{"formula": "cotunnite-type O₂Zr", "xc": "r2SCAN", "volume [Å³ per atom]": 10.1, "lab value": "O2Zr (P21/c): volume = 11.73 Å³/atom (298 K, diffraction)"}
{"formula": "BeF₆Ra₂", "sg": "Fm3̄m, No. 225", "xc": "r2SCAN", "heat of formation [eV atom⁻¹]": -3.83}
{"formula": "K2Sc2Se3S", "sg": "P21/m", "xc": "HSE06", "theoretical minimum direct band gap [eV]": 2.32}
{"formula": "AsBeLi", "sg": "Pnma, No. 62", "xc": "a calculation of effective masses (r²SCAN on HSE06+D3's structure, without spin-orbit coupling)", "average hole effective mass [m_e]": 0.48, "electron density-of-states effective mass [m_e]": 2.02, "electron effective mass in the lightest direction [m_e]": 0.36, "heaviest principal electron mass [m_e]": 0.79, "vertical energy gap from the conduction band edge to the next band up [eV]": 0.94, "m*_DOS,h [m_e]": 1.03}
{"formula": "H₄NiZr", "sg": "I4₁/a, No. 88", "xc": "r²SCAN+rVV10", "mass per unit volume [g/cm³]": 5.43, "atomization energy per atom [eV atom⁻¹]": 3.62, "total density of states (TDOS) at EF [per eV per atom]": 0.063}
{"formula": "CdGeO₃ ilmenite", "xc": "r2SCAN", "effective mass of electrons [m_e]": 0.22}
{"formula": "CoO₃Y", "sg": "Pnma, No. 62", "xc": "r²SCAN+U", "average lattice thermal conductivity of the isotopically pure crystal at 300 K (BTE, r2SCAN+U) [W/(m·K)]": 10.87}
{"formula": "MgTlY", "sg": "P6̄2m, No. 189", "xc": "r²SCAN+rVV10", "magnetization M [μB per atom]": 0.00}
{"formula": "CF₂Sc₂", "sg": "P3̄m1, No. 164", "xc": "r2SCAN", "electronic dielectric constant": 6.41, "lowest optical phonon frequency [1/cm]": 183, "top of the phonon spectrum at Γ with the LO–TO correction applied [1/cm]": 707, "highest principal index of refraction": 2.82, "maximum principal value of the scandium Born effective charge tensor [e]": 4.14}
{"formula": "ordered Na₀.₅Li₀.₅I", "sg": "Pmc2₁, No. 26", "xc": "r²SCAN+rVV10", "maximum electromechanical coupling coefficient k_t² [%]": 10.6, "maximum longitudinal piezoelectric constant e33 [C m⁻²]": 0.29, "maximum effective transverse piezoelectric coefficient e31,f [C m⁻²]": 0.39, "maximum energy harvesting figure of merit e31,f²/ε [GPa]": 3.4, "hydrostatic piezoelectric coefficient dh [pC/N]": 1.2}
{"formula": "I₂SiTh₂", "sg": "P3̄m1, No. 164", "xc": "rev-vdW-DF2", "heat of formation [eV atom⁻¹]": -1.03}
{"formula": "LiMnSe₂", "sg": "P3̄m1, No. 164", "xc": "r2SCAN", "remark": "the magnetic order is undecided", "maximum local moment m_max [Bohr magnetons]": 3.97, "magnetic polarization J [T]": 0.61, "absolute spin polarisation at the Fermi level [%]": 100, "ferromagnetic stabilization energy relative to the lowest competing magnetic order [meV per magnetic atom]": 0.0}
{"formula": "LiCaCeIr3", "sg": "R3m", "xc": "r2SCAN", "mass per unit volume [g/cm³]": 12.11, "energy relative to competing phases [meV per atom]": 60, "atomization energy per atom [eV atom⁻¹]": 5.37, "total density of states (TDOS) at EF [per eV per atom]": 0.68}
{"formula": "La2O2Se", "sg": "P-3m1", "xc": "r²SCAN, averaged at 300 K", "average hole effective mass [m_e]": 1.14}
{"formula": "BaSi2As2Te2", "sg": "Cccm", "xc": "HSE06", "theoretical minimum direct band gap [eV]": 1.04}
{"formula": "perovskite YGaO3", "sg": "Pnma", "xc": "DD-r²SCANH with spin-orbit coupling", "theoretical energy band gap [eV]": 6.94}